According to GGA-PBEsol, Al3Cu4 in I4/mmm (+0.5% uniaxial strain along [001]) has an average DOS within approximately ±0.2 eV of the Fermi level of 0.193 states/eV per atom and a strain energy per atom of 0.084 meV per atom.
At the SevenNet-0 (machine-learned potential) level, monoclinic As2 Be4 P1 Rb1 in C2/m shows an elastic tensor component C44 of 18.99 GPa, a Poisson's ratio (Hill) of 0.303, a longitudinal wave speed cL in a polycrystal of 4.419 km s⁻¹, a S-wave velocity of the polycrystalline material of 2.349 km s⁻¹ and a Debye temperature from elastic constants of 301.1 K.
According to DD-r2SCANH, InAl2P2Sb in Cm has a computed energy gap of 1.85 eV.
According to r2SCAN meta-GGA, tetragonal Ag1 Li2 P1 Se4 in I-42m has a V/N of 23.2 A^3/atom.
At the SCAN+rVV10 level, rhombohedral B6 Co12 La1 in R-3m (remark: doubtful: it includes the strain energy of another functional's geometry) shows a heat of formation of -0.28 eV/atom.
At the SCAN level, trigonal O6 Sn2 Ti1 in P-31m (33% unlike-species pairs, P-31m ordering) (remark: doubtful: it includes the strain energy of another functional's geometry) shows a ΔE relative to the P-31m ordered structure (67% unlike pairs) of -65.72 meV per atom.
According to HSE06 hybrid DFT, tetragonal Co2 Ru1 Ta1 in I4/mmm (ε_biax = +1.6% in the (001) plane) has a computed energy gap of 0.00 eV.
According to r2SCAN+rVV10, tetragonal ordered Mg1.5Cd0.5SnSe3 in P4mm has an average DOS within approximately ±0.4 eV of the Fermi level of 0.076 states/eV per atom.
At the WC level, L12 VPd3 (ε_biax = +1% in the (001) plane) shows a magnetic moment of 0.32 Bohr magnetons per atom.
According to HISS, RuF2I2 in Cmmm (remark: not the ground state) has a largest local magnetic moment (spin contribution) of 1.463 Bohr magnetons.
At the r2SCAN meta-GGA level, monoclinic Al5 Co2 Ir2 Pt1 in C2/m shows an average DOS within approximately ±0.2 eV of the Fermi level of 0.310 states/eV per atom.
According to optB86b-vdW, orthorhombic Cr1 Fe1 V6 in Cmmm (P = 5 GPa) has an average DOS within approximately ±0.2 eV of the Fermi level of 1.099 states/eV per atom.
At the r2SCAN meta-GGA level, tetragonal Al6 Ta1 V1 in P4/mmm shows a computed energy gap of 0.00 eV.
At the r2SCAN meta-GGA level, tetragonal Ge1 Hg2 Te4 in I-4 (ε_biax = -3% in the (100) plane) shows a strain energy per atom of 7.719 meV per atom and a mean in-plane stress σ∥ (positive = tensile) of -1.255 GPa.
According to GGA-PBEsol, monoclinic Np1 Si2 in C2/c (ε_biax = +1.5% in the (001) plane) has an a-axis length of 5.569 Å, a lattice parameter b of 5.563 Å, a unit-cell parameter c of 7.458 Å, a crystallographic density Dx of 9.050 g cm⁻³, an average nearest-neighbor distance of 2.519 Å and a minimum distance from Np to its nearest neighbors of 2.998 Å. Experiment gives unstrained Np1 Si2 (tetragonal, C_c (ThSi2 type), I41/amd) a density of 9.03 g/cm³ (calculated from lattice constants, X-ray).
According to GGA-PBEsol, CdO in Fm-3m (+2.25% uniaxial strain along [001]) has a V/N of 13.1 A^3/atom. Experiment gives unstrained CdO (Fm-3m) a volume of 12.95 Å³/atom (diffraction).
According to MS-PBEl, monoclinic Mg1 Se2 V1 in C2/m has a magnetic moment of 0.00 Bohr magnetons per atom.
At the vdW-DF-cx level, monoclinic ordered Cd0.25Hg0.75Ge0.5Si0.5P2 in C2 (same cell size and shape as CdHg3Sn2Si2P8) shows an average DOS within approximately ±0.4 eV of the Fermi level of 0.216 states/eV per atom.
According to HSE06 hybrid DFT, orthorhombic Cu1 F6 Sr2 in Cmce (+1% uniaxial strain parallel to [100]) has a largest local magnetic moment (spin contribution) of 0.804 Bohr magnetons.
According to AM05, orthorhombic In1 Mn1 Ni1 Rh1 in Pmmm has a magnetic moment of 1.14 Bohr magnetons per atom.
According to r2SCAN meta-GGA, orthorhombic C2 Pd1 Tb1 in Amm2 has a magnetic moment of 1.48 Bohr magnetons per atom.
According to GW (G0W0 from r2SCAN), La2ScInO6 in P21/c has a computed energy gap of 5.45 eV.
At the r2SCAN meta-GGA level, Y3IrCuNiAl3 in P-62c shows a heat of formation of -0.69 eV/atom.
According to MACE-MPA-0 (machine-learned potential), tetragonal B1 In4 P5 in I-4m2 has an arithmetic mean of the Voigt and Reuss shear moduli of 29.34 GPa, a Hill-averaged Young's modulus of 78.03 GPa, an elastic tensor component C11 of 124.5 GPa, an elastic tensor component C12 of 40.91 GPa, an elastic tensor component C13 of 63.95 GPa and an elastic tensor component C33 of 102.0 GPa.